Formula	Space group	Functional	Average volume per atom [Å³/atom]	experiment
SrMg2Ge	P4/nmm	DFT-r2SCAN	25.3	-
FeRuGe	Pnma	DFT-r2SCAN	13.4	-
BiPd2ZrS6	#6	r2SCAN+rVV10	21.5	-
PtSe	P42/mmc	DFT-r2SCAN	21.6	-
K2BaGd2O5	R3m	DFT-r2SCAN	17.6	-
Co2Pd3	#139	DFT-r2SCAN	13.5	-
YNi2C2	#6	DFT-r2SCAN	11.8	-
YAl3N4	#26	DFT-r2SCAN	11.7	-
LiBaLaTeO6	#146	r2SCAN+rVV10	12.9	-
AgAsSe3	#2	r2SCAN+rVV10	26.6	-
Fe3MoO6	#33	r2SCAN+U	11.2	-
Sc2B	#187	DFT-r2SCAN	17.3	-
TiTaC	#31	DFT-r2SCAN	13.5	-
AgSn2Bi3	#156	r2SCAN+rVV10	32.1	-
Mo2Te3	P21/m	r2SCAN+rVV10	23.2	-
CaMgRh2O5	P63/mmc	DFT-r2SCAN	11.2	-
Fe2TeI3	P3m1	DFT-HSE06	37.4	-
Sc3O5	#187	DFT-r2SCAN	12.5	-
K3Ca2Ni4Fe2O16	#164	DFT-r2SCAN	13.3	-
VCuSi2	#5	DFT-r2SCAN	12.4	-
Ti2RuO5	Cc	r2SCAN+U	10.5	-
ScAs3Se6	#10	r2SCAN+rVV10	24.4	-
ScHfPt6	P4/mmm	DFT-r2SCAN	15.9	-
SnSe7	#164	r2SCAN+rVV10	24.8	-
Ca4SnBi4	#156	DFT-r2SCAN	34.0	-
AgCuFe2Se4	#82	DFT-r2SCAN	22.5	-
MgMn2C	P63/mmc	DFT-r2SCAN	12.8	-
NaBiAlOsO6	#146	DFT-HSE06	11.1	-
Li16FeTi6NbSi8O39(O2)	#6	DFT-r2SCAN	10.1	-
CaH2	#225	DFT-r2SCAN	13.2	CaH2 (Pnma): volume 12.25 Å³/atom (150 K, diffraction)
TlFeTe2	#43	r2SCAN+rVV10	30.8	-
LaHfSbO6	#149	r2SCAN+rVV10	14.3	-